DFT results

| Crystal | Space group | Case | measured | Method | Volume [Å³/atom] |
|---|---|---|---|---|---|
| orthorhombic Tb2Ni5Pb | Cmcm | - | - | PBE | 17 |
| BaCa2PAs | P4mm | - | - | r2SCAN | 37 |
| monoclinic Ga2Al2GeO8 | Cm | - | - | SevenNet-l3i5 (machine-learned potential) | 11 |
| wurtzite InP | P63mc | +3% uniaxial strain along [0001] | unstrained InP (F-43m): volume = 25.27 Å³/atom (diffraction) | revPBE | 28 |